formula  space group  system  method  remark  cell volume per atom [Å³/atom]  observed
ordered Sn0.25Si0.75O2  P2/m  +0.75% uniaxial strain along [001]  rigid-ion Morse (force field)  -  9  -
MnCoSn2  P2/m  -  MACE-MPA-0 (machine-learned potential)  -  18  -
LiVF3  R-3  -  GGA-PBEsol  -  10  -
SnGeO4  Pmn21  -1.6% biaxial strain in the (001) plane  rigid-ion Morse (force field)  -  10  -
KBe2BO3F2  R-3c  -  GGA-PBEsol  -  12  volume = 11.75 Å³/atom (291 K, diffraction)
Be5Au  F-43m  -  BLYP  -  9  volume = 9.44 Å³/atom (diffraction)
Ba2TaSnO6  P4/mmm  -  GGA-PBEsol  -  15  -
Zn3PBi  Pmm2  +0.8% biaxial strain in the (001) plane  GGA-PBE  -  23  -
PtSi  P63mc  -  r2SCAN+rVV10  -  19  PtSi (Pnma): volume = 14.95 Å³/atom (diffraction)
LiHgO  C2/c  at 2.5 GPa  SevenNet-0+D3(BJ) (machine-learned potential)  -  14  -
CuCrNI  R3m  at 4 GPa  DFT-LDA  not the ground state  16  -
ZrGe3O8  Pm  -  rigid-ion Morse (force field)  -  14  -
ordered HgS0.25Se0.25Te0.5  Pm  -  Stillinger-Weber (force field)  -  30  -
SnWO5  Amm2  -  GGA-PBEsol  -  14  -
Zn2SSe  P3m1  +2% uniaxial strain along [11-20]  GGA-PBE  -  22  -
AgCuBr2  P-4m2  -  PBE+D3(BJ)  -  24  -